First-principles data

formula & space group & system & method & remark & result & observed \\
\hline
Hf2Ti3B2C3 & No. 8 & +1% biaxial strain in the (010) plane, other dimensions held & LDA & - & average DOS within approximately ±0.2 eV of the Fermi level 0.314 states/eV per atom & - \\
Al2B2N3As & No. 25 & at 4 GPa & rVV10 & doubtful & hole effective mass (harmonic mean over directions) 1.128 mₑ & - \\
ZrTi2N3 & No. 71 & -3% uniaxial strain along [010] & PBE & - & unit cell dimension a 3.115 Å; unit-cell parameter b 4.265 Å; c lattice constant 9.357 Å; ρ 6.117 g/cm³; average nearest-neighbor distance 2.126 Å; minimum first-shell coordination distance d_min of Ti 2.123 Å & - \\
In2AlSb3 & No. 119 & +1% biaxial strain in the (001) plane & r2SCAN & - & cell volume per atom 33.5 Å³/atom & - \\
Hf3S4Se2 & - & sheet, +0.75% biaxial strain in its plane & r2SCAN & doubtful & electron effective mass 0.45 mₑ & - \\
In3Au5O4 & No. 12 & - & PBEsol & - & ρ 10.12 g/cm³; average nearest-neighbor distance 2.120 Å; unit cell dimension a 10.68 Å; unit-cell parameter b 6.257 Å; c lattice constant 8.090 Å; conventional unit cell angle β 122.3 degrees & - \\
Cd2Zn2S3Se & No. 156 & +3% biaxial strain in the (0001) plane, other dimensions held & Stillinger-Weber (force field) & - & lowest zone-center optical phonon frequency (negative if imaginary) 47.11 cm^-1 & - \\
Y2Sc5GaN8 & No. 123 & +1% biaxial strain in the (001) plane & PBEsol & - & unit cell dimension a 4.634 Å; c lattice constant 8.944 Å; ρ 5.052 g/cm³; average nearest-neighbor distance 2.202 Å; minimum first-shell coordination distance d_min of Sc 2.173 Å; distance from scandium to the furthest atom in its first coordination sphere 2.319 Å & - \\
ZrMoTe4 & No. 187 & +1.5% biaxial strain in the (0001) plane & LDA & - & cell volume per atom 27.2 Å³/atom & - \\
WAl & No. 65 & - & revTPSS & - & average DOS within approximately ±0.2 eV of the Fermi level 0.444 states/eV per atom; average electron speed at the Fermi level 7.009 10⁵ m/s & - \\
cubic CsSnBr3 & No. 221 & +1% biaxial strain in the (110) plane & r2SCAN & - & cell volume per atom 40.3 Å³/atom & - \\
ZrMoPt4Si6 & No. 6 & -1.5% uniaxial strain along [001] & WC & - & average DOS within approximately ±0.4 eV of the Fermi level 0.283 states/eV per atom & - \\
CrReS6 & P4/m & at 5 GPa & PBEsol & - & ΔV/V -3.699 % & - \\
Ga2AlN3 & No. 156 & +3% uniaxial strain along [11-20] & LDA & - & lowest zone-center optical phonon frequency (negative if imaginary) 121.0 cm^-1; average electronic part of the relative permittivity 5.328; isotropically averaged refractive index n(λ → ∞) 2.308 & - \\
hcp Ni & P63/mmc & - & PBE & - & average DOS within approximately ±0.2 eV of the Fermi level 2.055 states/eV per atom; spin polarization ratio near the Fermi energy -83.15 %; maximum local spin moment 0.682 Bohr magnetons; E − E_fcc 27.34 meV atom⁻¹ & Ni (Fm-3m): ordered moment 0.6 μB (for Ni, reduced to saturation at 0 K) \\
Ba2InNbO6 & No. 123 & - & PBE & - & unit cell dimension a 4.170 Å; c lattice constant 8.523 Å; ρ 6.481 g/cm³; average nearest-neighbor distance 2.200 Å; minimum first-shell coordination distance d_min of In 2.085 Å; distance from indium to the furthest atom in its first coordination sphere 2.321 Å & - \\
ScPb2TaO6 & No. 25 & -1% uniaxial strain along [001] & MACE-MPA-0 (machine-learned potential) & - & cell volume per atom 14.2 Å³/atom & - \\
ReWMoO9 & P2/m & on the lattice of CrWMoO9 & PBEsol & - & average nearest-neighbor distance 1.859 Å; ⟨d⟩ from the Re site to its 6 NNs 1.846 Å & - \\
Sc2TaNbN4 & No. 156 & -1.2% biaxial strain in the (11-20) plane & PET-OMat-S (machine-learned potential) & - & cell volume per atom 10.8 Å³/atom & - \\
In3GaTeSe3 & No. 156 & +1% uniaxial strain along [0001] & PET-MAD-S 1.6+D3(BJ) (machine-learned potential) & - & cell volume per atom 29.9 Å³/atom & - \\
Se & P3121 & - & PBE+D3 & - & cell volume per atom 26.6 Å³/atom & volume 27.26 Å³/atom (diffraction) \\
SiGe & Cm & +1.6% biaxial strain in the (001) plane & PBE & - & strain energy 6.079 meV atom⁻¹; mean in-plane stress σ∥ (positive = tensile) 2.708 GPa & - \\
ZrNbN2 & No. 123 & - & PBEsol & - & lowest zone-center optical phonon frequency (negative if imaginary) 159.9 cm^-1 & - \\
AgAl7 & R-3m & - & EAM (force field) & - & cell volume per atom 16.6 Å³/atom & - \\